Computed values

formula & symmetry & system & functional & remark & result & lab value \\
\hline
Sr4VFe8O17 & C2 & - & PBE+U & - & highest spin magnetic moment among all atomic sites 4.290 Bohr magnetons & - \\
caustic soda & Pbcm & biaxial ε$_{∥}$ = -0.75%, (010) plane & GGA-PBE & - & CBM effective mass 0.44 mₑ & - \\
dhcp elemental iron & P6$_{3}$/mmc & - & GGA-PBEsol & doubtful & mean atomic volume 10.0 Å³/atom & Fe (Im-3m): volume 11.73 Å³/atom (diffraction) \\
TiSiC$_{2}$ & P3m1 & P3m1-ordered, unlike-pair fraction 12% & GGA-PBEsol & - & energy per atom referenced to the P63mc atomic arrangement -56.13 meV/atom & - \\
Mn2FePd & P4/mmm & - & SevenNet-l3i5 (machine-learned potential) & - & lowest optical-branch frequency at the BZ center (negative for an imaginary mode) 117.5 cm^-1 & - \\
AgLi$_{3}$Se$_{2}$ & R$\bar{3}$m & - & r²SCAN & doubtful & lattice constant c 20.95 Å & - \\
ordered In$_{0.5}$Ga$_{0.5}$S$_{0.25}$Se$_{0.75}$ & - & nanosheet, strained +1.5% along both in-plane axes & HSE06@PBE & - & calculated minimum vertical band gap 2.384 eV & - \\
CuZn$_{4}$ & C2/m & under uniaxial strain of +3% in the [100] direction, other dimensions fixed & GGA-PBE & - & electronic DOS in a window of about ±0.2 eV centered on the Fermi energy 0.193 states/eV per atom; applied uniaxial stress (σ > 0 for tension) 4.359 GPa & - \\